First-principles data

Calculations on H₂YGaO₄ (No. 6) with GW (G₀W₀@PBE) yield a theoretical band gap E_g of 4.96 eV.

Experimentally, PbS0.5Se0.5 (alloy, Fm-3m) has a band gap of 0.33 eV (300 K). Calculations on ordered PbS₀.₅Se₀.₅ (No. 99) with HSE yield a theoretical band gap E_g of 0.63 eV.

In experiments on Mg2Si (Fm-3m), the band gap is 0.77 eV (cubic). With HSE, we obtain for Mg2Si (Fm-3m) a theoretical band gap E_g of 0.59 eV.

In the lab, CsI (B2 (CsCl type), Pm-3m) shows a band gap of 6.4 eV (at zero pressure). With PBE0@PBE, we obtain for a (1 1 0) slab of B2 cesium iodide (t_film = 12.7 Å) a theoretical band gap E_g of 5.16 eV.

In experiments on In0.5Ga0.5N (alloy, wurtzite, P63mc), the band gap is 1.75 eV (film, 295 K, optical absorption). With HSE06@PBE, we obtain for ordered In₀.₅Ga₀.₅N (No. 156) a theoretical band gap E_g of 1.16 eV.

With r²SCAN, we obtain for ThAlPt2 (Cmcm) a theoretical band gap E_g of 0.00 eV.

Calculations on the (11-20) surface of hexagonal-diamond Ge (P63/mmc) (8.0 Å film, hydrogen-capped) with GGA-PBEsol yield a theoretical band gap E_g of 1.38 eV.

Calculations on a (0 1 0) slab of BaPSe₃ (No. 14) (t_film = 16.3 Å) with GGA-PBE yield a theoretical band gap E_g of 0.00 eV.

With GGA-PBE, we obtain for TiGeO₄ (No. 113) a theoretical band gap E_g of 1.56 eV.

Calculations on WMoN2 (Cm) with r2SCAN+rVV10 yield a theoretical band gap E_g of 0.00 eV.

Calculations on a (0 0 1) slab of ZnBi (No. 61) (t_film = 12.3 Å) with DFT-LDA yield a theoretical band gap E_g of 0.00 eV.

Measurements on InS (orthorhombic, Pnnm) find a band gap of 1.9 eV. With GGA-PBE, we obtain for indium monosulfide (InS) (No. 194) a theoretical band gap E_g of 0.92 eV.

Calculations on La₂LuYO₆ (No. 6) with HSE yield a theoretical band gap E_g of 5.53 eV.

With HSE06@PBE, we obtain for a (0 1 0) slab of ordered Hf₀.₇₅Zr₀.₂₅O₂ (No. 71) (t_film = 10.3 Å) a theoretical band gap E_g of 4.55 eV.

Experimentally, TlInSe2 (I4/mcm) has a band gap of 1.1 eV. With r²SCAN, we obtain for tetragonal TlInSe2 (I4/mcm) a theoretical band gap E_g of 1.04 eV.

Experimentally, bulk AlP (F-43m) has a band gap of 2.45 eV (300 K, indirect). Calculations on the (10-10) surface of wurtzite AlP (P63mc) (16.7 Å film) with HSE06@PBE yield a theoretical band gap E_g of 2.57 eV.

With HSE03, we obtain for InGa2AlP4 (Pm) a theoretical band gap E_g of 1.74 eV.

With optB86b-vdW, we obtain for a two-dimensional crystal of SnMoS₄ (No. 8) (2 layers thick) a theoretical band gap E_g of 0.00 eV.

Calculations on a two-dimensional crystal of HfPtS₄ (No. 10) (2 layers thick) with HSE06@PBE (remark: doubtful: the cells may differ in a second way, such as a distortion that only some of them made, so their differences needn't come from the stated change) yield a theoretical band gap E_g of 1.70 eV.

Calculations on BO₂N (No. 25) with HSE06@PBE yield a theoretical band gap E_g of 2.45 eV.

With GGA-PBEsol, we obtain for Y₃AsP₂ (No. 71) a theoretical band gap E_g of 0.00 eV.

With WC, we obtain for ordered Sn₀.₅Ge₀.₅N (No. 46) a theoretical band gap E_g of 0.74 eV.

Experiment gives Cd3ZnO4 (alloy, Fm-3m) an optical gap of 2.8 eV. With r²SCAN, we obtain for Cd3ZnO4 (Pmmm) (remark: doubtful: the gap is so narrow that the bands may be crossed or inverted) a theoretical band gap E_g of 0.04 eV.

Calculations on a (1 0 0) slab of ordered Sn₀.₅Si₀.₅O₂ (No. 113) (t_film = 4.5 Å) with HSE06+D3(BJ)-ATM yield a theoretical band gap E_g of 4.35 eV.

With HSE03, we obtain for a (0 1 0) slab of BiSb₃S₂Te₄ (No. 8) (t_film = 4.2 Å) a theoretical band gap E_g of 1.53 eV.

Calculations on a (11-20) slab of GeSi₂ (No. 156) (slab thickness 7.8 Å, H-passivated) with DFT-LDA yield a theoretical band gap E_g of 1.13 eV.

Calculations on ordered ZnSn₀.₅Si₀.₅O₃ (No. 146) with PBE0@PBE yield a theoretical band gap E_g of 4.93 eV.

When bulk PtS (P42/mmc) is measured, the band gap is 1.4 eV (powder, diffuse reflectance). Calculations on a (1 0 1) slab of platinum(II) sulfide (PtS) (No. 131) (t_film = 9.0 Å) with HSE yield a theoretical band gap E_g of 1.25 eV.

Calculations on a two-dimensional crystal of GeSb₂Se₄ (No. 160) (1 monolayer) with r2SCAN+rVV10 yield a theoretical band gap E_g of 0.27 eV.

Measurements on bulk MgTiO3 (geikielite, R-3) find a band gap of 3.7 eV. With GGA-PBE, we obtain for the (001) surface of MgTiO3 (C2/m) (17.8 Å film) a theoretical band gap E_g of 2.18 eV.

Calculations on a sheet of Hf2TiS6 (C2/m) (1 layer) with HSE yield a theoretical band gap E_g of 1.45 eV.

Measurements on PbI2 (R-3m) find a band gap of 2.98 eV (film, 1 layer, scanning tunnelling spectroscopy). With r2SCAN+D3(BJ), we obtain for a two-dimensional crystal of 10H-lead iodide (1 monolayer) a theoretical band gap E_g of 2.97 eV.